DFT results

Within PET-OMat-S (machine-learned potential), AgCuPt in P3m1, no. 156 is found to have a bulk elastic modulus of 151 GPa. Ba2ZrTiO6 in Fm-3m, no. 225 was studied in hybrid DFT (HSE06), where its computed minimum direct band gap equals 3.905 eV. PtCd2 in Fm-3m, no. 225 (fixed PtGa2 cell) was studied in MACE-MPA-0 (machine-learned potential), where its arithmetic mean of the Voigt and Reuss shear moduli equals 14.70 GPa, its Hill Young's modulus E_H equals 43.27 GPa, its elastic constant C11 equals 278.4 GPa, its elastic constant C12 equals 239.4 GPa, its elastic constant C44 equals 12.14 GPa and its Poisson's ratio (Voigt–Reuss–Hill average) equals 0.471. Hf2WVO8 in C2/m, no. 12 was studied in DFT (PBEsol), where its computed energy band gap equals 0.00 eV. Hf2ZrSnO8 in Pmm2, no. 25 was studied in DFT (PBEsol), where its V/N equals 11.1 Å³ per atom. Within DFT (PBEsol), GaAlPSb in Pmm2, no. 25 is found to have a bulk elastic modulus of 66 GPa. V2CN in R-3m, no. 166 was studied in DFT (PBE), where its N(E) within ~0.2 eV of E_F equals 0.561 states/eV per atom and its Fermi velocity averaged over the Fermi surface equals 3.696 10⁵ m/s. Al4AsPSb2 in Pm, no. 6 (P = 4.5 GPa) was studied in DFT (PBE), where its computed minimum direct band gap equals 0.609 eV. Within PBE+D3(BJ), MoReTe4 in Cm, no. 8 is found to have a V/N of 24.5 Å³ per atom. Within PET-MAD-S 1.6 (machine-learned potential), wurtzite AlAs is found to have a V/N of 23.0 Å³ per atom. When AlAs (F-43m) is measured, the volume is 22.67 Å³/atom (diffraction). Within DFT (PBE), a 2D form of InGaSSe (uniaxial Δa/a_0 = +2%, with a the shortest lattice vector) is found to have a computed minimum direct band gap of 1.266 eV. Within DFT (PBEsol), a 2D form of WSe2 (biaxially strained in plane by +0.5%) is found to have a CBM depth below vacuum of 3.54 eV. Within PET-OMat-S (machine-learned potential), HfMoTiN3 in P3m1, no. 156 is found to have an elastic constant C44 of 166.4 GPa, a Poisson's ratio (Voigt–Reuss–Hill average) of 0.347, an aggregate compressional wave velocity V_P of 6.165 km s⁻¹, an isotropic aggregate V_S of 2.984 km s⁻¹ and a θ_D from elastic constants of 455.5 K. Within DFT (PBEsol), Ga3P2N in Cmc21, no. 36 is found to have a harmonic mean of the directional hole effective masses of 0.490 m0. Within DFT (PBEsol), CsPbBr3 in Pm-3m, no. 221 (fixed CsPbI3 cell) is found to have a mean nearest-neighbour distance of 3.387 Å and an average Br-site bond length (2 nearest neighbors) of 3.128 Å. ReB2-type RuB2 was studied in DFT (PBEsol), where its V/N equals 8.8 Å³ per atom. Experimentally, RuB2 (Pmmn) has a volume of 8.97 Å³/atom (diffraction).